Computed values

## AlZnAsSe (P-3m1)
r2SCAN+rVV10 results
V/N: 23.1 Å³/atom

## 4H-SnS2 (P63mc)
r2SCAN+rVV10 results
V/N: 23.1 Å³/atom

## ZnCdMgAs2 (P21/m)
r2SCAN+rVV10 results
V/N: 20.4 Å³/atom

## ordered Sn0.5Ge0.5S2 (I-42m)
r2SCAN+rVV10 results
V/N: 24.4 Å³/atom

## Ga2ZnIr2RuGe2 (Pnna)
DFT (r2SCAN) results
V/N: 15.0 Å³/atom

## Si3N4 (P2/m)
DFT (r2SCAN) results
V/N: 11.2 Å³/atom
experimental value: Si3N4 (P63/m): volume = 10.40 Å³/atom (295 K, diffraction)

## Al2BeSe4 (Fd-3m)
DFT (PBEsol) results
V/N: 19.3 Å³/atom

## OsHf2Mg (Fm-3m)
DFT (r2SCAN) results
V/N: 18.5 Å³/atom